| formula | space group | case | functional | remark | result | observed |
|---|---|---|---|---|---|---|
| La2Cu2O5 | Pbam, orthorhombic | under biaxial strain of +1.2% in the (001) plane | BEEF-vdW | - | density of states N(E) averaged over approximately EF ± 0.4 eV 0.250 states/eV per atom | - |
| ordered Ba0.5Sr0.5AuSF | P4mm, tetragonal | - | r²SCAN | - | formation energy from the elements -2.10 eV atom⁻¹ | - |
| GeSe2 | C2/c, monoclinic | using the SiSe2 cell parameters | HSE06 | - | theoretical lowest direct bandgap 1.111 eV | unstrained GeSe2 (P21/c): band gap 2.5 eV (crystalline) |
| MgMnNi2N | P4/mmm, tetragonal | - | LDA+SOC | - | density of states N(E) averaged over approximately EF ± 0.2 eV 0.825 states/eV per atom; highest spin moment of any atom 1.121 μB; maximum on-site orbital magnetic moment (absolute value) 0.060 μB | - |
| Mg3PtPd8 | R-3m, rhombohedral | - | PBEsol | - | bulk modulus B0 146 GPa | - |
| ZnPd2In | Fm-3m | - | PBEsol | - | elastic stiffness coefficient c44 62.60 GPa; Poisson's ratio (Hill) 0.430 | - |
| Ge9C7 | P3m1, trigonal | - | r²SCAN+rVV10 | - | formation energy from the elements 0.76 eV atom⁻¹ | - |
| Ti2Ni2In | P4/mbm | - | OFR2 | - | formation energy from the elements -0.45 eV atom⁻¹ | - |
| LiNbCl6 | R-3, rhombohedral | - | vdW-DF-cx | - | mean atomic volume 22.7 Å³ per atom | - |
| HfCoC2 | P4/nmm, tetragonal | - | revTPSS | doubtful: it includes the strain energy of another functional's geometry | formation energy from the elements -0.44 eV atom⁻¹ | - |
| Zr2OsSi2 | C2/m | - | LDA | doubtful: it includes the strain energy of another functional's geometry | formation energy from the elements -0.89 eV atom⁻¹ | - |
| ZrPd8 | I4/mmm, tetragonal | - | EAM (force field) | - | lowest Γ-point phonon frequency excluding acoustic modes (imaginary reported as negative) 86.94 cm^-1 | - |
| CoGeF4 | C2/c | at 3 GPa | HSE06 | - | unit-cell edge length a 7.032 angstrom; lattice parameter b 10.83 angstrom; c lattice constant 5.102 angstrom; crystallographic density Dx 4.574 g/cm³; mean nearest-neighbour (NN) spacing 2.033 angstrom; average nearest-neighbor distance at the 6-coordinate Co site 2.044 angstrom | - |
| Sr4Ga6O12S | I-43m, cubic | - | LDA | doubtful: it includes the strain energy of another functional's geometry | formation energy from the elements -2.37 eV atom⁻¹ | - |
| Sr2CaNAs | P4/mmm | - | r²SCAN | - | hole effective mass (harmonic mean over directions) 0.245 mₑ | - |
| HgInTeI | P3m1, trigonal | under biaxial strain of +0.8% in the (0001) plane | DD-RSH-CAM | - | theoretical band gap 1.55 eV | - |
| DyAgCu4 | F-43m, cubic | - | PBEsol+SOC | - | density of states N(E) averaged over approximately EF ± 0.2 eV 1.466 states/eV per atom; highest spin moment of any atom 4.607 μB; maximum on-site orbital magnetic moment (absolute value) 2.749 μB | - |
| Ni3Au3Ga2 | Pmmm | - | HSE06 | - | density of states N(E) averaged over approximately EF ± 0.2 eV 0.294 states/eV per atom; shear modulus (VRH average) 39.84 GPa; Hill Young's modulus EH 110.5 GPa; Poisson's ratio (Hill) 0.387; longitudinal wave speed cL in a polycrystal 4.000 km/s; speed of sound (shear waves, polycrystal) 1.721 km/s | - |
| Ag2ZnSiSSe3 | Cm, monoclinic | using the Ag2CdSiSSe3 cell parameters | PBEsol | doubtful: the gap is so narrow that the bands may be inverted | hole effective mass (harmonic mean over directions) 0.158 mₑ | - |
| LaIrCu | Imma, orthorhombic | - | r²SCAN+SOC | doubtful: it includes the strain energy of another functional's geometry | formation energy from the elements -0.49 eV atom⁻¹ | - |
| Fe2CoMn3 | P2/m, monoclinic | 12 GPa | PBEsol+DMFT | - | largest screened d-shell local moment in the paramagnetic phase 0.703 μB; max. instantaneous d moment 2.125 μB; ratio of the quasiparticle effective mass to the band mass 1.712 | - |
| RbNiO6I | P312 | at 1.5 GPa | HSE06+BSE | - | median energy of optical transitions 5.096 eV | - |
| Cs2CaMn2Te4 | C2/m, monoclinic | - | r²SCAN | doubtful | hole effective mass (harmonic mean over directions) 0.630 mₑ | - |
| CB4Cl6O | R3m, rhombohedral | 0.5 GPa | GLLB-SC | doubtful | hole effective mass (harmonic mean over directions) 4.716 mₑ | - |
| GeBi6Te10 | R-3m | - | rev-vdW-DF2 | - | hole effective mass (harmonic mean over directions) 0.092 mₑ | - |
| BaAu2 | Cmmm, orthorhombic | - | BLYP | - | mean atomic volume 31.4 Å³ per atom | BaAu2 (P6/mmm): volume 27.44 Å³/atom (diffraction) |
| Li2PbSn | F-43m, cubic | - | SevenNet-0 (machine-learned potential) | - | lowest Γ-point phonon frequency excluding acoustic modes (imaginary reported as negative) 79.98 cm^-1 | - |
| Ca4P2BrI | R-3m | - | PET-MAD-S 1.6 (machine-learned potential) | - | bulk modulus B0 36 GPa | - |
| TiCl3 | - | sheet, +4% uniaxial strain along a shortest lattice vector, other dimensions held | WC | - | vacuum work function 5.10 eV | - |
| Bi2TeO6 | Aea2, orthorhombic | under biaxial strain of +1.5% in the (001) plane | r²SCAN | - | mean atomic volume 13.8 Å³ per atom | - |
| ordered Mg0.5Zn0.5S | P-4m2, tetragonal | under biaxial strain of +1.5% in the (001) plane | G0W0+BSE | - | RI at 589 nm (incl. excitons) 2.262 | - |
| Al3B3Sb4As2 | P3m1 | -1.6% biaxial strain in the (0001) plane | MN15-L | - | theoretical band gap 0.00 eV | - |